Simulation summary

WSSe (P-3m1), sheet, 1 layer by optB88-vdW → calculated band gap 1.8 eV [expt.: WSSe (P3m1): optical gap = 1.84 eV (film, 1 layer, photoluminescence band centre)]
FeB-type TiSi, (100) face, 13.1 Å film by LDA (remark: doubtful: it includes the strain energy of another functional's geometry) → surface energy σ 2.6 J/m2
Ta2WVO8 (P2/m) by r²SCAN (remark: doubtful: it includes the strain energy of another functional's geometry) → formation energy -2.6 eV/atom
Pt4SiGe3 (I4mm) by r²SCAN → volume per atom 16 Å3/atom
B1 InP, (001) face, 13.6 Å film by PET-OMat-S (machine-learned potential) → surface energy σ 0.3 J/m2 [expt.: InP (F-43m): surface energy = 0.86 J/m² (single crystal, (110) face, indentation bend fracture)]
CdSnSeTe (R3m), neutral Se interstitial, 28-atom cell, from the pure elements by GGA-PBE → ΔEf 1.0 eV
Sn3CuO4 (P4mm), Ga substituting for Cu, 1 in 4 by r²SCAN (remark: doubtful: it includes the strain energy of another functional's geometry) → substitution energy E_sub -1.6 eV
ordered Sn0.25Ge0.5Si1.25C (Pm) by PET-MAD-S 1.6 (machine-learned potential) → isotropic shear modulus μ (Hill approximation) 68.41 GPa, polycrystalline Young's modulus (Hill) 172.5 GPa, maximum phonon frequency at Γ (simulation cell) 928.5 cm-1, Voigt-Reuss-Hill Poisson ratio ν_VRH 0.261, longitudinal wave velocity of the polycrystalline aggregate 6.896 km/s, polycrystalline transverse sound velocity 3.925 km/s
ordered In0.5Al0.5N (P3m1), neutral H in an interstitial position, 36-atom cell by GGA-PBEsol (remark: doubtful) → total magnetic moment per cell 0.125 μ_B, largest single-site spin moment (m_max) 0.005 μ_B
ordered CdS0.25Se0.75 (Cm) by GGA-PBEsol → unit-cell edge length a 15.72 angstrom, cell length b 4.258 angstrom, cell length c 7.370 angstrom
LiCu3 (I4/mmm), (100) face, 5.5 Å film by GGA-PBE → calculated band gap 0.0 eV
GeSi5C6 (P3m1), neutral Cu in an interstitial position, 48-atom cell by PBEsol+D3(BJ) (remark: doubtful) → total magnetic moment per cell 0.002 μ_B, largest single-site spin moment (m_max) 0.000 μ_B
HfTa4C5 (C2/m) by GGA-PBEsol → unit-cell edge length a 10.48 angstrom, cell length b 3.158 angstrom, cell length c 7.743 angstrom
In3AlGa2N6 (C2/m) by GGA-PBEsol → directional harmonic mean hole mass ⟨1/mh*⟩⁻¹ 0.594 m₀
ordered Ga0.5Sc0.5N (P-4m2), neutral N-site vacancy, 32-atom cell by r²SCAN → largest single-site spin moment (m_max) 0.060 μ_B
ilmenite-type LiTaO3, (11-20) face, 5.3 Å film by HSE06@PBE → calculated minimum direct band gap 5.935 eV [expt.: bulk LiTaO3 (R3c): smallest direct gap = 4.9 eV (298 K)]
YScN2, (100) film, about 8 Å thick ({110} on the underlying cubic axes), with La for the outermost Y by HSE → calculated minimum direct band gap 0.433 eV
TiPtSe3Te (Cm), sheet, 4 layers by rev-vdW-DF2 → mean density of states in a window of roughly ±0.2 eV centred on EF 0.255 states/eV per atom
SnSTe (Pm) by PBE+D3(BJ) → unit-cell edge length a 6.732 angstrom, cell length b 3.864 angstrom, cell length c 12.20 angstrom, mass density 5.827 g/cm^3, avg. NN distance rNN 2.727 angstrom, interaxial angle β in the conventional cell 90.50 degrees
ZrNi2 (Fd-3m), Fe replacing Ni, 6.25% Fe by LDA → mean density of states in a window of roughly ±0.4 eV centred on EF 1.025 states/eV per atom
NiFe (R-3m) by GGA-PBEsol → formation energy 0.0 eV/atom
Pt2Rh (P-3m1), (0001) face, 20.4 Å film by WC → mean density of states in a window of roughly ±0.2 eV centred on EF 1.955 states/eV per atom
SnWTe4 (P-6m2) by rev-vdW-DF2 → unit-cell edge length a 3.591 angstrom, cell length c 15.00 angstrom
In3PAsSb (Cm), (010) face, 6.6 Å film by r²SCAN → avg. NN distance rNN 2.612 angstrom, vertical distance between the film's topmost and bottommost nuclei 5.142 angstrom, shortest interatomic contact 2.521 angstrom
ordered GaAs0.4Sb0.6 (R3m), (11-20) face, 8.5 Å film by GGA-PBE → EA 4.0 eV
ordered Na0.75Li0.25Cl (P-43m) by HSE06@PBE → calculated band gap 6.3 eV
HfZr2TiO8 (C222), neutral Hf-on-Zr antisite, 36-atom cell, from the pure elements by SevenNet-0 (machine-learned potential) → ΔEf -0.7 eV
S-MgCuAl2, (010) face, 4.6 Å film by r²SCAN (remark: doubtful) → mean density of states in a window of roughly ±0.2 eV centred on EF 0.402 states/eV per atom
zinc-blende Si0.5Sn0.5, (110) face, 8.6 Å film, hydrogen-capped by GGA-PBE → calculated band gap 1.1 eV
Cs (Fm-3m), (110) face, 13.4 Å film by MACE-MPA-0 (machine-learned potential) → surface energy σ 0.0 J/m2
ordered Co2Hf0.5Zr0.5Ge2 (Cmmm) by GGA-PBE → volume per atom 15 Å3/atom
zinc-blende Si0.5Ge0.5, Bi replacing Si, 1 in 16 by MACE-MPA-0 (machine-learned potential) → substitution energy E_sub 0.9 eV